Hf3 Te8 V1 (R-3m, #166) by r2SCAN+D3(BJ) (remark: doubtful: it includes the strain energy of another functional's geometry) -> energy of formation -0.8 eV/atom
Cd1 Rb2 Sb2 Sr1 (P-4m2, #115) by PET-OMAD-S (machine-learned potential) -> lowest optical phonon at the zone centre (negative if imaginary) 49.51 cm⁻¹
Pb3ZrTiSnO9 (Cm), -1.5% biaxial strain in the (010) plane by DFT (r2SCAN) -> lattice constant a 9.996 Å, lattice constant b 5.787 Å, lattice constant c 6.979 Å, density 8.421 g/cm³, mean distance to the nearest neighbour 2.070 Å, shortest distance from Sn to its first shell of neighbours 2.003 Å
B1 C3 V3 (Imm2, #44) by optB88-vdW -> density of states within about 0.2 eV of the Fermi level 0.707 states/eV per atom
Br1 Cl1 O2 Rb6 (Cmmm, #65) by CAM-B3LYP -> calculated smallest direct gap 4.661 eV
Cu5 In1 Zn4 (P4/mmm, #123), +1.6% strain along the [110] axis, no transverse cell relaxation by r2SCAN-L -> density of states within about 0.2 eV of the Fermi level 0.233 states/eV per atom
cubic SnTiO3 (Pm-3m), started as Pm-3m by SevenNet-l3i5+D3(BJ) (machine-learned potential) -> energy relative to the P4mm structure 88.35 meV/atom
Hg1 Na1 Se1 (C2/m, #12), ε_[001] = +1%, uniaxial by hybrid DFT (HSE06) (remark: doubtful) -> mean electron mass 0.35 m_e
Cu1 O3 Pt1 (Cmmm, #65) by DFT-LDA (remark: doubtful: it includes the strain energy of another functional's geometry) -> energy of formation -0.8 eV/atom
Cu3 Mg1 (Pmmn, #59) by LAK (remark: doubtful: it includes the strain energy of another functional's geometry) -> energy of formation 0.0 eV/atom
germanium diarsenide (GeAs2) (Pa-3, #205) by TASK -> reflectance at 589 nm 51.97 %, refractive index at 589 nm 3.709, extinction coefficient at 589 nm 2.952, refractive index at 193 nm 1.399, extinction coefficient at 193 nm 2.877
Al2 As2 N1 Sb1 (Imm2, #44) by SevenNet-l3i5 (machine-learned potential) -> bulk modulus 71 GPa
Ba1 O6 Ru1 Sb2 Sr2 (P3m1, #156), (0001) biaxial strain, ε = +1% by LAK -> density of states within about 0.4 eV of the Fermi level 0.293 states/eV per atom
Ca8 Co1 (Fm-3m, #225), ε_[110] = +1.5%, uniaxial by vdW-DF-C09 -> calculated band gap 0.0 eV
Co1 Cu1 Fe1 Ni1 (Pmm2, #25), (001) biaxial strain, ε = +3% by EAM (force field) -> energy relative to the unstrained cell 13.57 meV/atom, mean in-plane stress, positive in tension 6.024 GPa
Ge5 N8 Si1 (Pm, #6), under +5.4% shear between [001] and [010] by evGW0@r2SCAN -> calculated band gap 4.8 eV
AgGaTe2 (P-4m2) by mBEEF -> volume 31 Å³/atom; vs expt.: AgGaTe2 (I-42d): volume = 29.51 Å³/atom (diffraction)
Cs2 Pb1 S4 Zn2 (C2/m, #12), (001) biaxial strain, ε = -0.8% by DFT (r2SCAN) -> hole mass (harmonic mean over directions) 1.164 m_e, median energy of the optical transitions 5.713 eV, energy relative to the unstrained cell 0.871 meV/atom, mean in-plane stress, positive in tension -0.544 GPa
SrCaMg4O6 (C2/m) by AM05 -> calculated band gap 3.3 eV
TaVCo3Cu (R3m) by DFT (PBEsol) -> lowest optical phonon at the zone centre (negative if imaginary) -85.42 cm⁻¹
Cd3 Nb1 (Pm-3m, #221) by WC -> density of states within about 0.2 eV of the Fermi level 0.425 states/eV per atom, mean Fermi velocity 4.762 10⁵ m/s, shear modulus (Hill average) 54.94 GPa, Young's modulus (Hill average) 141.6 GPa, elastic constant C11 160.5 GPa, elastic constant C12 87.49 GPa
Ca2 Fe1 Ge3 Ir4 (P-4m2, #115) by PET-OMat-S (machine-learned potential) -> lowest optical phonon at the zone centre (negative if imaginary) 50.81 cm⁻¹
Ge1 Sc2 Se4 (Fd-3m, #227) by DFT (PBEsol) -> hole mass (harmonic mean over directions) 0.330 m_e, shear modulus (Hill average) 10.00 GPa, Young's modulus (Hill average) 28.29 GPa, elastic constant C11 68.37 GPa, elastic constant C12 48.11 GPa
Ba1 Ca1 H1 Sb1 (P63mc, #186) by optB88-vdW -> shear modulus (Hill average) 14.04 GPa, Young's modulus (Hill average) 36.21 GPa, elastic constant C11 48.98 GPa, elastic constant C12 22.51 GPa, elastic constant C13 21.59 GPa